Calculated properties

When the (10-10) surface of wurtzite GaN (space group P63mc) (5.6 Å film) is calculated with HSE06@PBE, the electron affinity is 3.64 eV. Experiment gives the (10-10) surface of GaN (P63mc) an electron affinity of 4.06 eV ((10-10) face, scanning tunnelling spectroscopy in vacuum).
When Al at the Sn position (Al_Sn) in ilmenite-type magnesium metastannate (space group R-3) (25% Al) is calculated with r²SCAN, the net spin moment of the cell is 1 μB and the largest spin moment on one atom is 0.172 μB.
We ran rev-vdW-DF2 on a neutral W-on-Se antisite in W2S3Se (space group P3m1) (24-atom cell) and found that its net spin moment of the cell is 2.001 μB and its largest spin moment on one atom is 1.235 μB.
When lanthanum yttrium zirconium oxide (La3YZr4O14) (space group R-3m) is calculated with GGA-PBE, the formation energy is -3.50 eV per atom.
We ran GGA-PBE on a neutral La monovacancy (V_La) in hexagonal lanthanum oxide (30-atom cell) and found that its net spin moment of the cell is 3 μB and its largest spin moment on one atom is 0.291 μB.
We ran vdW-DF-C09 on a neutral As-on-Sb antisite in Ga2Al2SbAs3 (space group Amm2) (48-atom cell, from the pure elements) (remark: doubtful: it includes the strain energy of another functional's geometry) and found that its formation energy is -0.92 eV.
We ran GGA-PBE on ordered Al0.5Ga0.5P0.5As0.5 (space group R3m) (remark: doubtful: the cell and its end members may not have kept one structure) and found that its energy of mixing from Al2PAs and Ga2PAs in the R3m structure is 10.22 meV/atom.
We ran SevenNet-l3i5 (machine-learned potential) on TiC2O6 (space group C222) and found that its volume is 11.4 Å³ per atom.
When a nanosheet of cadmium iodide (space group R3m) (1 layer) is calculated with PBE+D3(BJ), the mean electron effective mass is 0.47 electron masses.
When Rh (space group Fm-3m) is calculated with GGA-PBEsol, the density of states within about 0.4 eV of the Fermi level is 1.372 states/eV per atom, the Drude plasma energy (mean over directions) is 10.13 eV and the resistivity times mean free path, ρλ (mean over directions) is 3.234 10⁻¹⁶ Ω m². In experiments on it, the plasma energy is 4.16 eV (from infrared Drude fit, optical). In experiments on Rh (Fm-3m), the product of resistivity and mean free path is 4.5 10⁻¹⁶ Ω m² (film, by Fuchs' model, Fuchs-Sondheimer fit of resistivity against thickness).
When a neutral Ni-on-Pt antisite in L12 NiPt3 (space group Pm-3m) (32-atom cell, Pt-rich) is calculated with PET-OMat-S (machine-learned potential), the formation energy is 0.31 eV.
We ran GGA-PBE on a (110)-oriented B2 ruthenium monosilicide surface (10.4 Å film) and found that its work function is 4.89 eV.
We ran HSE on a nanosheet of SbVSe4 and found that its net magnetic moment is 0.26 μB per atom.
We ran PET-OMat-S (machine-learned potential) on Mg at the In position (Mg_In) in CuAu-ordered In0.5Ga0.5P (space group P-4m2) (1 in 8) and found that its substitution energy is -0.22 eV.
We ran vdW-DF on a (11-20)-oriented IGZO surface (space group R3m) (5.0 Å film) (remark: doubtful: it includes the strain energy of another functional's geometry) and found that its surface energy is 1.19 J/m².
When a sheet of Sn2SeS3 (space group P-3m1) (2 layers) is calculated with PBE+D3(BJ), the electron affinity is 5.25 eV.